| compound | symmetry | case | observed | theory | result |
|---|---|---|---|---|---|
| delafossite CoPdO2 | - | +1.5% uniaxial strain along [0001], other dimensions held | unstrained CoPdO2 (R-3m): band gap 0 eV (a metal, no gap) | hybrid DFT (HSE06) | calculated band gap 0.00 eV |
| Ti4GeC2P | #187 | - | - | hybrid DFT (HSE06) | calculated band gap 0.00 eV |
| Sc3Zn2Cd | P4/mmm | on the lattice of Sc3Zn2In | - | HSEsol | density of states within about 0.2 eV of the Fermi energy 0.628 states/eV per atom |
| La2SbSe | #123 | - | - | LDA+SOC | V/N 30.0 Å³ per atom |
| ZnCdOS | #129 | - | - | DFT (r2SCAN) | density of states within about 0.2 eV of the Fermi energy 0.201 states/eV per atom |
| Ga6Ir2CeLa | #38 | - | - | OFR2 | V/N 19.0 Å³ per atom |
| Mn2W | #227 | - | - | r2SCAN+rVV10 | E_form 0.22 eV atom⁻¹ |
| InTlRb2Te2 | #6 | - | - | DFT (r2SCAN) | directional harmonic mean hole mass ⟨1/mh*⟩⁻¹ 0.835 m_0; highest zone-center phonon frequency of the computed cell 126.8 cm^-1 |